First-principles data

Calculations on Zn4CdMgS6 (No. 8) with vdW-DF-C09 yield a hole effective mass (harmonic mean over directions) of 0.484 m_e.
With r2SCAN, we obtain for FeBaS2O8 (No. 164) (uniaxial [0001] strain of +1.5%) a calculated electronic band gap of 0.81 eV.
Calculations on RhCaSe3 (No. 63) (+1% biaxial strain parallel to (001)) with PBEsol yield an average volume per atom of 20.4 Å^3/atom.
With HSE06, we obtain for ZnBa2F6 (No. 139) a formation energy from the elements of -3.52 eV atom⁻¹.
With r2SCAN, we obtain for a sheet of InSe (+1.6% uniaxial strain along a shortest lattice vector) an electron effective mass m* of 0.19 m_e.
Calculations on Y5SiS4 (I4/m) with HSE06 yield an average volume per atom of 21.8 Å^3/atom.
Calculations on B-type scandia (external pressure of 6 GPa) with rigid-ion Morse (force field) yield an average volume per atom of 11.1 Å^3/atom. In experiments on Sc2O3 (Ia-3) at ambient pressure, the volume is 11.89 Å³/atom (296 K, diffraction).
With LDA, we obtain for PtCoRhTa (No. 47) (uniaxial [001] strain of -1%) a net magnetization of 0.06 μB/atom.
With r2SCAN+D3(BJ), we obtain for In3TeS2 (No. 164) an average DOS within approximately ±0.4 eV of the Fermi level of 0.241 states/eV per atom.
Calculations on xenon (No. 194) with HSE06+D3 yield a median photon energy of the optical transitions of 11.56 eV and a ΔE vs. BCC of -4.49 meV per atom.
Calculations on MoPdPt (Cmmm) with PBEsol+SOC yield an average DOS within approximately ±0.2 eV of the Fermi level of 0.781 states/eV per atom.
With r2SCAN+D3(BJ), we obtain for 2H-tantalum disulfide (uniaxial [1-100] strain of +2.4%) an average lateral strain of -0.481 %.
With r2SCAN, we obtain for PdV2Ta6 (No. 71) (uniaxial [010] strain of +1.5%) a longest Ta bond length in the first coordination shell of 3.297 Å and an average lateral strain of -0.485 %.
With PBEsol, we obtain for NiPt5GeSi2 (No. 119) a calculated electronic band gap of 0.00 eV.
With mBJ, we obtain for TiCu2Se2Te (No. 44) (+3% biaxial strain parallel to (001)) a calculated smallest valence-to-conduction band gap at the same k-point of 0.842 eV.
With MACE-MPA-0 (machine-learned potential), we obtain for Ni2Cu4SnSb7 (Pm) a formation energy from the elements of -0.01 eV atom⁻¹.
With r2SCAN, we obtain for MgAu3Mn (No. 11) an average volume per atom of 17.0 Å^3/atom.
With HSE06+D3, we obtain for CdSn3O4 (I4mm) a calculated smallest valence-to-conduction band gap at the same k-point of 1.817 eV.
Calculations on ordered Al0.6In0.4N (No. 71) with PBEsol yield an average volume per atom of 10.2 Å^3/atom.
Calculations on Ga2MgGeO6 (No. 146) (in the unit cell of MgGa2SnO6) with rSCAN yield a hole effective mass (harmonic mean over directions) of 1.972 m_e.
Calculations on ordered Cd0.75Zn0.25Se0.25Te0.75 (No. 156) with evGW0@r2SCAN yield a calculated electronic band gap of 1.54 eV.
With PET-OMAD-S (machine-learned potential), we obtain for B2Al5As4Bi3 (No. 160) an average volume per atom of 23.4 Å^3/atom.
With PBEsol, we obtain for KScIn2Br6 (R3) (at 3 GPa) an average volume per atom of 28.9 Å^3/atom.
Calculations on pyrite-type lead dioxide (uniaxial [001] strain of +4.5%) with mBJ (remark: doubtful: so small a gap may close between the k-points) yield a calculated electronic band gap of 0.05 eV. Experimentally, unstrained PbO2 (β, P42/mnm) has an optical gap of 1.7 eV.